{"formula": "Be2BaO3", "sg": "P63/mmc", "xc": "r2SCAN+rVV10", "volume [A^3/atom]": 13.1}
{"formula": "Mg5CeAs4", "sg": "C2/m", "xc": "DFT (PBE)", "volume [A^3/atom]": 23.1}
{"formula": "protactinium pentoxide", "sg": "P63/mmc", "case": "without spin polarization", "xc": "r2SCAN+U", "volume [A^3/atom]": 13.6}
{"formula": "SnKAs", "sg": "P63mc", "measured": "volume = 31.21 Å³/atom (diffraction)", "xc": "DFT (PBE)", "volume [A^3/atom]": 33.0}
{"formula": "mercurous iodide", "sg": "I4/mmm", "measured": "volume = 34.92 Å³/atom (150 K, diffraction)", "xc": "r2SCAN+D4", "volume [A^3/atom]": 36.2}
{"formula": "CaBaSi", "sg": "Pnma", "xc": "DFT (PBE)", "volume [A^3/atom]": 33.1}
{"formula": "LiAlF4", "sg": "F-43m", "xc": "DFT (PBE)", "volume [A^3/atom]": 23.3}
{"formula": "Cu2CdSnTe4", "sg": "I-42m", "xc": "DFT (r2SCAN)", "volume [A^3/atom]": 30.2}